Simulation summary

1. In3GaSbAs3 (Amm2): SOGGA11 volume 29 Å³/atom
2. V5Si (Cmmm): HSE06 volume 13 Å³/atom
3. ZnTlAlSe3Te (P1), -1.5% biaxial strain in the (001) plane: PET-MAD-S 1.6 (machine-learned potential) lowest optical phonon at the zone centre (negative if imaginary) 56.81 cm⁻¹
4. InGa4P5 (I-4m2): GFN1-xTB (tight binding) (remark: without LO-TO splitting) top optical phonon 364 cm-1
5. Si6C3SnGe2 (Fmm2): rSCAN (remark: doubtful: it includes the strain energy of another functional's geometry) energy of mixing from Si2CSn and Si2CGe in the Fmm2 structure -0.005 meV/atom
6. Ta2O5 (Cmmm), +0.8% biaxial strain in the (010) plane: r²SCAN mean electronic relative permittivity 4.931, long-wavelength refractive index (mean over directions) 2.221; vs experiment: unstrained Ta2O5 (phase not stated): electronic permittivity 4.84 (refractive index squared), refractive index 2.27 (at 488 nm)
7. Ba3Sc3Ge2SbO14 (P321): r2SCAN-L hole mass (harmonic mean over directions) 4.728 m_e
8. Pt2P3N (P21): LDA calculated band gap 0.2 eV
9. Nb3MoRu2 (P4/mmm): SCAN (remark: doubtful) density of states within about 0.2 eV of the Fermi level 0.728 states/eV per atom
10. ScTi5 (P-62m), on the lattice of ScZr5: LDA density of states within about 0.2 eV of the Fermi level 1.782 states/eV per atom
11. NiPdZn10 (C2/m): rMS-RPBEl density of states within about 0.4 eV of the Fermi level 0.258 states/eV per atom
12. MgHgBe2Te4 (P3m1), on the lattice of CdHgBe2Te4: r²SCAN mean distance to the nearest neighbour 2.588 Å, mean distance from the Mg site to its 4 nearest neighbours 2.746 Å
13. SiF4 (I-43m): HSE06+D3 (remark: doubtful: two programs disagree under rVV10) volume 16 Å³/atom; vs experiment: volume 15.83 Å³/atom (diffraction)
14. Mo4As7P (P3m1): LDA (remark: doubtful: it includes the strain energy of another functional's geometry) energy of formation -0.2 eV/atom
15. Cu4TiTe4 (I-42m), +1.5% uniaxial strain along [110]: BLYP calculated band gap 1.0 eV
16. AlSBr (Pmn21), on the lattice of GaSBr: HSE06+D3 (remark: without LO-TO splitting) top optical phonon 483 cm-1